Calculated properties

PBEsol predicts that MoAl<sub>2</sub> (Cmmm) has a density of states N(E) averaged over approximately E<sub>F</sub> ± 0.2 eV of 0.718 states/eV per atom.
PBEsol predicts that potassium lutetium sulfide (R-3m) (+3% (10-10) biaxial strain, out-of-plane dimension fixed) has a lowest ω<sub>opt</sub>(Γ) (< 0 if imaginary) of 81.46 cm^-1, a relative permittivity ε<sub>r</sub> (electronic contribution, averaged over directions) of 4.982 and a mean long-wavelength refractive index of 2.232.
PBEsol+D3(BJ) gives GeSn7 (P-43m) a density of states N(E) averaged over approximately E<sub>F</sub> ± 0.2 eV of 0.078 states/eV per atom.
r2SCAN gives Na<sub>3</sub>V<sub>6</sub>N<sub>11</sub> (P4bm) (uniaxial strain ∥ [100]: -2%) a volume per atom of 13.8 Å3/atom.
SevenNet-l3i5 (machine-learned potential) predicts that ScGaO<sub>3</sub> (R32) has a shear modulus (VRH average) of 74.55 GPa, a Young's modulus (Voigt–Reuss–Hill average) of 196.7 GPa, a stiffness matrix element C11 of 310.7 GPa, a stiffness matrix element C12 of 148.5 GPa, a stiffness matrix element C13 of 116.4 GPa and a stiffness matrix element C33 of 261.3 GPa.
PBE predicts that Ru2PtNiSi8 (R3m) has a ρ of 6.262 g/cm^3, an average nearest-neighbor distance of 2.408 angstrom, an a-axis lattice constant of 3.903 angstrom, a unit-cell edge length c of 41.05 angstrom and a mean distance d<sub>avg</sub> of the 8 nearest atoms from the Pt site of 2.506 angstrom.
PBEsol gives PbSrHfTiO<sub>6</sub> (F-43m) a volume per atom of 12.9 Å3/atom.
r²SCAN+D3(BJ) gives CsAuSe (Cmcm) (uniaxial strain ∥ [100]: +3.6%) an elastic strain energy of 5.011 meV per atom and an applied uniaxial stress (σ > 0 for tension) of 1.227 GPa.
PBE gives Sc<sub>2</sub>GeSiO<sub>7</sub> (Cm) (pressure: 4 GPa) a lowest ω<sub>opt</sub>(Γ) (< 0 if imaginary) of 104.4 cm^-1, a relative permittivity ε<sub>r</sub> (electronic contribution, averaged over directions) of 3.696 and a mean long-wavelength refractive index of 1.923.
PBEsol predicts that FePtNi2 (P2/m) (+1.5% biaxial strain in the (010) plane) has an a-axis lattice constant of 5.220 angstrom, a cell length b of 3.554 angstrom, a unit-cell edge length c of 8.198 angstrom, a ρ of 12.64 g/cm^3, an average nearest-neighbor distance of 2.499 angstrom and a shortest Ni–neighbor distance in the first coordination shell of 2.451 angstrom.
PBE predicts that Y<sub>2</sub>HfTiO<sub>7</sub> (C2/m) (C2/m configuration, 0% heteroatomic pairs) has a ρ of 4.948 g/cm^3, an average nearest-neighbor distance of 1.959 angstrom, an a-axis lattice constant of 11.67 angstrom, a cell length b of 9.514 angstrom, a unit-cell edge length c of 6.853 angstrom and a cell angle beta (conventional cell) of 114.4 deg.
r2SCAN gives LiTaF<sub>3</sub> (P6<sub>3</sub>/mmc) (uniaxial strain ∥ [1-100]: -2.4%) a volume per atom of 17.1 Å3/atom.
PBE predicts that GaAlBN<sub>3</sub> (P3m1) (pressure: 4.5 GPa) has a volume strain ε<sub>V</sub> of -2.033 %.
LDA gives AlBNP (Pmm2) (remark: doubtful: the gap is so narrow that the bands may be crossed or inverted) a theoretical energy band gap of 0.08 eV.
r2SCAN predicts that Hf<sub>4</sub>CN<sub>3</sub> (Pm-3m) (with the lattice vectors of Nb<sub>4</sub>CN<sub>3</sub>) has a density of states N(E) averaged over approximately E<sub>F</sub> ± 0.2 eV of 0.238 states/eV per atom.
revPBE predicts that PbSi<sub>5</sub>Ge<sub>5</sub>C (Cm) has a ΔE<sub>f</sub> of 0.20 eV atom⁻¹.
PBEsol predicts that LaScS<sub>3</sub> (Pnma) (under biaxial strain of -2.25% in the (010) plane) has a hole eff. mass (directional harmonic avg.) of 0.481 m_0, an elastic strain energy of 10.63 meV per atom and a mean in-plane stress (negative in compression) of -3.424 GPa.
PBE gives La<sub>2</sub>GaAl<sub>2</sub>As (Imm2) (under biaxial strain of +1.6% in the (001) plane) a density of states N(E) averaged over approximately E<sub>F</sub> ± 0.2 eV of 0.252 states/eV per atom, an elastic strain energy of 4.276 meV per atom and a mean in-plane stress (negative in compression) of 1.680 GPa.
RPBE+D4+SOC gives Hg<sub>2</sub>Cd<sub>4</sub>Se<sub>3</sub>Te<sub>3</sub> (P3m1) a ΔE<sub>f</sub> of -0.26 eV atom⁻¹.
PET-OMAD-S (machine-learned potential) predicts that LiAu<sub>2</sub>P<sub>2</sub> (I4/mmm) has a volume per atom of 17.7 Å3/atom.
PBE predicts that SnGeSi<sub>4</sub> (P3m1) has a volume per atom of 23.3 Å3/atom.
MS2 predicts that SnGe2SiO8 (C2/m) (+0.5% biaxial strain in the (001) plane) has a conduction-band effective mass of 0.25 m_0.
PBEsol predicts that zinc-blende copper monochloride (F-43m) has a conduction-band effective mass of 0.20 m_0. Experimentally, it has an electron mass of 0.43 m_e (experimental value from a literature table).
AM05 gives KTaS3 (R3m) (at 2 GPa) a volume per atom of 22.1 Å3/atom.
LDA predicts that Zr<sub>2</sub>FeSe<sub>2</sub>S<sub>2</sub> (Cm) (under biaxial strain of +0.5% in the (001) plane) has a net spin moment of 0.29 μ_B/atom.
r2SCAN predicts that Sn5SiGe6 (P31m) (+2% biaxial strain in the (0001) plane) (remark: doubtful) has an elastic strain energy of 9.084 meV per atom.
PBEsol+D3 gives BaZnNF (P4/nmm) a conduction-band effective mass of 0.29 m_0.
GLLB-SC predicts that beta-carborundum (uniaxial strain ∥ [110]: +1%) has a conduction-band effective mass of 0.31 m_0. In experiments on unstrained SiC (zincblende, F-43m), the electron mass is 0.31 m_e.
PBE+D3 predicts that stannic sulfide (I-42d) has a B<sub>0</sub> of 20 GPa. Experiment gives SnS2 (P-3m1) a bulk modulus of 27.9 GPa.
PBE predicts that ScNi<sub>4</sub>Ga<sub>8</sub> (I4/mmm) has a net spin moment of 0.00 μ_B/atom.
r2SCAN gives a sheet of CuZn2I6 (on the lattice of CuNi2I6) (remark: doubtful) a maximum local spin moment of 0.348 μ_B.
PBEsol predicts that ZnCdSe2 (R3m) has a ρ of 5.523 g/cm^3, an average nearest-neighbor distance of 2.491 angstrom, an a-axis lattice constant of 4.135 angstrom, a unit-cell edge length c of 20.46 angstrom and a mean distance d<sub>avg</sub> of the 4 nearest atoms from the Zn site of 2.481 angstrom.